formula & space group & case & method & remark & result & measured \\
\hline
CdZn$_{3}$S$_{2}$Se$_{2}$ & R3m, No. 160 & -1.2% biaxial strain in the (11-20) plane & r²SCAN & - & calculated minimum direct band gap 1.815 eV & - \\
TaNbO$_{5}$ & C2/m, No. 12 & C2/m order with 100% unlike pairs & GGA-PBE & - & volume 18 A^3/atom & - \\
MnSb$_{2}$Se$_{4}$ & C2/m, No. 12 & spins ferromagnetic & optB88-vdW & - & maximum atom-resolved spin moment 4.198 μ_B & - \\
Pb$_{2}$BiTaO$_{6}$ & P4/mmm, No. 123 & - & PW91 & doubtful: it includes the strain energy of another functional's geometry & ΔH$_{f}$ -1.5 eV/atom & - \\
SnSTe & P$\bar{3}$m1, No. 164 & - & LDA & - & density of states within about 0.2 eV of the Fermi energy 0.416 states/eV per atom & - \\
V$_{2}$NbMo$_{2}$C$_{5}$ & I4/mmm, No. 139 & - & GGA-PBE & - & ΔH$_{f}$ -0.3 eV/atom & - \\
Ru$_{4}$Pt & P$\bar{3}$m1, No. 164 & -3% biaxial strain in the (0001) plane, other dimensions held & r²SCAN & - & density of states within about 0.2 eV of the Fermi energy 0.808 states/eV per atom; E$_{strain}$ 67.06 meV per atom; direction-averaged in-plane stress σ$_{ip}$ (positive for tension) -27.86 GPa & - \\
HfZrTiSiO$_{8}$ & I$\bar{4}$m2, No. 119 & -0.8% biaxial strain in the (001) plane & CHGNet 0.3.0 (machine-learned potential) & - & E$_{strain}$ 1.491 meV per atom; direction-averaged in-plane stress σ$_{ip}$ (positive for tension) -2.588 GPa & - \\
BaFCl & P4/nmm, No. 129 & -0.5% biaxial strain in the (100) plane & GGA-PBEsol & - & static relative permittivity 9 & - \\
GaSbSe$_{2}$Te & - & sheet, +4.5% biaxial strain in its plane & GGA-PBE & without LO-TO splitting & highest optical phonon frequency at Γ 187 cm^-1 & - \\
ordered TlCl$_{0.5}$I$_{0.5}$ & Amm2, No. 38 & -4.5% uniaxial strain along [100], other dimensions held & GLLB-SC & - & harmonic mean of the directional hole effective masses 0.361 mₑ & - \\
CdMg$_{3}$S$_{2}$Se$_{2}$ & Cmm2, No. 35 & - & HSE06@PBE & - & calculated E$_{g}$ 3.1 eV & - \\
Ni$_{3}$Cu$_{5}$ & P2/m, No. 10 & +1.5% biaxial strain in the (010) plane & revPBE & - & E$_{strain}$ 4.537 meV per atom; direction-averaged in-plane stress σ$_{ip}$ (positive for tension) 3.922 GPa & - \\
yttrium monoaluminate (YAlO$_{3}$) & R$\bar{3}$c, No. 167 & - & r²SCAN & - & energy relative to the Pm$\bar{3}$m phase -95.70 meV per atom & - \\
CoPtGeSi & Pm, No. 6 & on the lattice of PdPtGeSi & GGA-PBE & - & mean NN distance 2.413 Å; average distance from the Co site to its 10 nearest neighbors 2.677 Å & - \\
indium(II) sulfide (InS) & R3m, No. 160 & - & PET-OMat-S+D3(BJ) (machine-learned potential) & without LO-TO splitting & highest optical phonon frequency at Γ 287 cm^-1 & InS (Pnnm): highest zone-centre phonon = 317.6 cm⁻¹ (single crystal, 300 K, Raman scattering) \\